We ran DD-r²SCANH with spin-orbit coupling on Ra2SrMoO6 in R-3 and found that its computed E_g is 4.46 eV.
We ran r2SCAN on strontium iron tungstate in P21/c and found that its computed E_g is 0.00 eV.
We ran HSE06 on MgZn2P2 in P-3m1 and found that its computed minimum direct band gap is 2.19 eV.
When Li2CaTa2O7 in I4/mmm is calculated with HSE06, the computed minimum direct band gap is 4.19 eV.
We ran r²SCAN+D4 on P2S2Br4 in P1 and found that its volumetric mass density is 2.89 g/cc and its energy relative to competing phases is 13 meV/atom.
When Na2Mn3Cl8 in R-3m is calculated with PBE, the volume is 24.7 Å³ per atom. Experimentally, Na2Mn3Cl8 (R-3m) has a volume of 24.19 Å³/atom (diffraction).
When CaCd2Sb2 in P-3m1 is calculated with HSE06, the enthalpy of formation is -0.56 eV atom⁻¹.
We ran r²SCAN+rVV10 on NH4FeCl4 in I41/a and found that its volumetric mass density is 2.05 g/cc, its energy relative to competing phases is -19 meV/atom and its cohesive energy (E_coh) is 3.33 eV atom⁻¹.